Compound & Space group & System & Theory & Volume [Å³/atom] & lab value \\
\hline
In4N3As & P3m1 & - & HSEsol+SOC & 17.6 & - \\
ZnSiN2 & No. 166 & ε_[11-20] = +0.5%, uniaxial & DFT (PBEsol) & 8.6 & - \\
Sr2Ni2In3Sn3 & No. 5 & - & MACE-MPA-0 (machine-learned potential) & 25.2 & - \\
Au2HgSiS4 & No. 121 & - & MS1 & 21.9 & - \\
ordered Ba0.75Sr0.25O2 & No. 71 & - & r2SCAN meta-GGA & 16.0 & - \\
AgNaSn2F6 & No. 146 & - & HSE06 hybrid DFT & 16.3 & - \\
InGa4PSb4 & No. 82 & - & BEEF-vdW & 29.6 & - \\
W3Ru & Immm & - & DFT (PBEsol) & 15.2 & - \\
Ca2HfZrP4 & No. 10 & - & HSE06 hybrid DFT & 21.0 & - \\
Li2Ca2SbBi & No. 187 & - & r2SCAN+D4 & 25.2 & - \\
ordered Mg0.6Hg0.4O & No. 139 & - & DFT (PBEsol) & 11.8 & - \\
ZrWSi & No. 69 & - & r2SCAN meta-GGA & 16.3 & - \\
TaPt2 & Cmcm & - & DFT (PBEsol) & 15.9 & volume = 15.90 Å³/atom (diffraction) \\
BaMnSnSb & Cmcm & - & HSE06 hybrid DFT & 30.8 & - \\
Ti4N3 & No. 139 & - & DFT (PBEsol) & 10.5 & - \\
LiSc2TaO6 & No. 14 & - & MACE-MPA-0 (machine-learned potential) & 11.4 & - \\
ordered Ta0.5Nb2.5Si2 & No. 83 & - & optB88-vdW & 16.0 & - \\
zincblende MgSe & - & - & DFT (PBEsol) & 26.2 & - \\
Mg2RhAl2In & No. 12 & - & r2SCAN meta-GGA & 18.1 & - \\
HfZr3Ag2 & P4mm & - & PET-OMAD-S (machine-learned potential) & 20.4 & - \\
Cs5H3F2 & No. 12 & -1.2% (001) biaxial strain & PET-MAD-S 1.6 (machine-learned potential) & 29.3 & - \\
AlBN2 & No. 31 & +2% (100) biaxial strain & r2SCAN meta-GGA & 8.3 & - \\
SrCaBr2 & R-3m & -3% uniaxial strain along [1-100] & r2SCAN meta-GGA & 39.8 & - \\
B3 BeS & - & - & r2SCAN meta-GGA & 14.4 & - \\
zinc-blende GaSb & - & +1.2% (111) biaxial strain & PET-MAD-S 1.6+D3(BJ) (machine-learned potential) & 28.9 & - \\
Hg2MgSeTe2 & No. 8 & - & PET-OMat-S (machine-learned potential) & 33.8 & - \\
HfVTi2N4 & No. 47 & - & DFT (PBEsol) & 9.7 & - \\
SbSCl & P3m1 & - & rVV10 & 26.8 & - \\
Si7Ge9 & P3m1 & - & DFT (PBEsol) & 21.4 & - \\
SrAgP & P63/mmc & - & revTPSS & 23.0 & volume = 23.09 Å³/atom (diffraction) \\
Ga4P2AsSb & No. 156 & - & TPSS & 23.3 & - \\
BaSr2NiO4 & No. 15 & - & MACE-MPA-0+D3(BJ) (machine-learned potential) & 16.6 & - \\